Calculated properties

With optB88-vdW, we obtain for MnFeGe (space group Pmmn) (+2.4% biaxial strain in the (001) plane, other dimensions held) a calculated bandgap of 0.0 eV. With r2SCAN+D3(BJ)-ATM, we obtain for Ba2 In1 Li6 (space group No. 164) a calculated bandgap of 0.0 eV. Calculations on chromium sulfide chloride (CrSCl) (space group No. 156) (at a pressure of 2 GPa) with HSE06 yield a calculated bandgap of 2.8 eV. Calculations on As1 B4 Ga2 In2 P7 (space group No. 1) (P1 ordered phase, 32% dissimilar pairs) with HLE16 (remark: doubtful: a label or description may not fit the structure that was computed) yield a calculated bandgap of 1.1 eV. With TASK, we obtain for Br6 Cs1 Pb2 Rb1 (space group No. 123) (+3.6% [110]/[001] shear strain) a calculated bandgap of 3.0 eV. With N12, we obtain for C₄H₃N₃ (space group No. 7) (+3% strain applied along the [001] axis) a calculated bandgap of 4.3 eV. Calculations on Pb3 S4 Zn1 (space group No. 215) with HSE06 yield a calculated bandgap of 0.8 eV. Calculations on Bi2 Cl1 La1 O4 (space group No. 123) (+0.5% (001) biaxial strain) with HISS yield a calculated bandgap of 2.6 eV. Experiment gives unstrained Bi2 Cl1 La1 O4 (P21/c) a band gap of 2.79 eV (powder, optical absorption edge). With HSEsol, we obtain for Co1 Cu10 Ru1 (space group No. 6) a calculated bandgap of 0.0 eV. With AM05, we obtain for HfZrO4 (space group P-4m2) (-1.2% biaxial strain in the (001) plane) a calculated bandgap of 4.3 eV. With optB86b-vdW, we obtain for Pb3 S2 Se2 Sn1 (space group No. 25) a calculated bandgap of 0.0 eV. With OFR2, we obtain for Cd3 S3 Sn1 Te1 (space group No. 38) a calculated bandgap of 0.0 eV. With revM11, we obtain for Bi2 Na2 O2 S1 Se1 (space group No. 99) a calculated bandgap of 6.2 eV. With LDA, we obtain for Mn1 Sb2 Y1 (space group No. 129) a calculated bandgap of 0.0 eV. With HSE06+D3, we obtain for xenon (Xe) (space group No. 194) (at a pressure of 3 GPa) a calculated bandgap of 7.6 eV. Experiment gives Xe (solid) at ambient pressure a band gap of 9.3 eV (at normal density). With WC, we obtain for Li4 O5 U1 (space group No. 87) a calculated bandgap of 2.2 eV.